Computed values

| crystal | symmetry | system | functional | compression modulus [GPa] | lab value |
|---|---|---|---|---|---|
| Y-Rh compound YRh<sub>2</sub> | Fd-3m, cubic | - | PET-OMAD-S (machine-learned potential) | 162 | - |
| Ba<sub>4</sub>O<sub>3</sub>Se | Pm-3m, cubic | - | PBEsol | 58 | - |
| Al-Ag compound Al<sub>3</sub>Ag | P4/mmm, tetragonal | - | PET-OMAD-S (machine-learned potential) | 90 | - |
| kotulskite (PdTe) | P6<sub>3</sub>/mmc, hexagonal | - | PET-OMAD-S (machine-learned potential) | 109 | - |
| cubic SrF2 | Fm-3m | at 3 GPa | PET-OMAD-S (machine-learned potential) | 83 | SrF2 (fluorite, Fm-3m) at ambient pressure: bulk modulus 74.5 GPa (low-temperature limit) |
| ordered Ga<sub>0.75</sub>Al<sub>0.25</sub>P | R3m, rhombohedral | - | PET-OMAD-S (machine-learned potential) | 80 | - |
| Ti-Mo compound TiMo<sub>2</sub> | I4/mmm, tetragonal | - | PBEsol | 210 | - |
| Na-Ag compound NaAg<sub>2</sub> | Fd-3m, cubic | - | PBEsol | 58 | - |
| AlN | F-43m | - | PBEsol | 201 | AlN (hexagonal, P63mc): bulk modulus 207.9 GPa |
| As<sub>2</sub>BIn | P-4m2, tetragonal | - | PET-OMAD-S (machine-learned potential) | 77 | - |
| hexagonal close-packed Lu | - | - | PBEsol | 50 | bulk modulus 47.6 GPa (CRC handbook value) |
| ordered Sc<sub>0.5</sub>Al<sub>0.5</sub>N | P4/nmm, tetragonal | - | PBEsol | 224 | - |